Computed values

[PBEsol] rutile ruthenium dioxide: N(E) within ~0.4 eV of EF = 0.680 states/eV per atom
[PBEsol] magnesium cadmium selenide MgCdSe2 (P-4m2, No. 115), +1.5% biaxial strain in the (100) plane, other dimensions held: frequency of the lowest Γ-point optical mode (negative values denote imaginary frequencies) = 41.47 cm-1
[PBEsol] Ga3P2Sb (P3m1) (remark: without LO-TO splitting): highest-frequency Γ mode without LO–TO splitting = 357 cm-1 [observed: Ga3P2Sb (alloy, F-43m): highest zone-centre phonon = 335 cm⁻¹ (film, Raman scattering)]
[PBEsol] Zr4CN2O (P2/m, No. 10): atomic volume = 12.0 Å^3/atom